First-principles data

Q: What does r2SCAN give for FeGa2 (Fddd)?
A: The atomic volume is 12.8 Å^3/atom.

Q: What does r2SCAN give for CaO2 (I4/mmm)?
A: The atomic volume is 12.1 Å^3/atom.

Q: What does PET-OMat-S (machine-learned potential) give for Ir2Co3PtAl2 (Pmmm) ((001) plane strained biaxially by +1%)?
A: The atomic volume is 13.1 Å^3/atom.

Task: estimate the PET-MAD-S 1.6 (machine-learned potential) result for Mg4LaAl3 (P4/mmm) ((100) plane strained biaxially by -2%).
Answer: atomic volume 23.3 Å^3/atom

Task: estimate the rMS-RPBEl result for SrNi2P2 (I4/mmm).
Answer: atomic volume 17.1 Å^3/atom

Task: estimate the PBEsol result for YIn2BiTe4 (P2/m).
Answer: atomic volume 32.3 Å^3/atom

Q: What does PBEsol give for Rb2AgYF6 (Fm-3m)?
A: The atomic volume is 18.6 Å^3/atom.

Q: What does OFR2 give for Hg5ZnSe5Te (P3)?
A: The atomic volume is 28.7 Å^3/atom.

Task: estimate the LDA result for SrAg3 (Pmmn).
Answer: atomic volume 22.0 Å^3/atom

Q: What does MACE-MPA-0 (machine-learned potential) give for Pb4SSe2Te (P4/mmm)?
A: The atomic volume is 31.0 Å^3/atom.

Q: What does r2SCAN give for In2Tl2Al3P7 (R3m)?
A: The atomic volume is 23.8 Å^3/atom.

Q: What does r2SCAN+SOC give for Sc6Ru3Au2 (Immm)?
A: The atomic volume is 18.4 Å^3/atom.

Q: What does r2SCAN give for Ca8BiSbTe4Br2 (C222)?
A: The atomic volume is 32.1 Å^3/atom.

Q: What does PBEsol give for NaInAs (C2/m) ((001) plane strained biaxially by -1%)?
A: The atomic volume is 24.4 Å^3/atom.

Q: What does PET-MAD-S 1.6 (machine-learned potential) give for Zr2Zn3Al3 (Pmmm) ((100) plane strained biaxially by +1.5%)?
A: The atomic volume is 16.9 Å^3/atom.

Q: What does PBEsol give for Cd2HgZnSe4 (Pm)?
A: The atomic volume is 26.9 Å^3/atom.

Q: What does HSE06+D3 give for C4H8CuN2O4 (P21/c) (at 2 GPa)?
A: The atomic volume is 7.7 Å^3/atom.
Experiment gives C4H8CuN2O4 (P21/c) at ambient pressure a volume of 8.43 Å³/atom (298 K, diffraction).

Task: estimate the AM05 result for Rb3KSr2Pb2 (Pm).
Answer: atomic volume 50.5 Å^3/atom

Q: What does PBEsol give for Ag2CaSnO4 (P2/m)?
A: The atomic volume is 13.5 Å^3/atom.

Task: estimate the PBEsol result for UCuSb (P6_3/mmc) (remark: doubtful: this method may have relaxed the cell to another structure than the given one).
Answer: atomic volume 19.2 Å^3/atom

Task: estimate the r2SCAN result for Ge5Si10C (P3m1).
Answer: atomic volume 19.7 Å^3/atom

Task: estimate the PBEsol result for UPdAl (P-62m).
Answer: atomic volume 18.7 Å^3/atom

Q: What does r2SCAN give for La2RhPdB2N2 (C2)?
A: The atomic volume is 14.2 Å^3/atom.

Task: estimate the PBEsol result for Co2C (Pnnm) (uniaxial strain ε = -1.5% along [100]).
Answer: atomic volume 8.8 Å^3/atom
In experiments on unstrained Co2C (Pnnm), the volume is 9.38 Å³/atom (diffraction).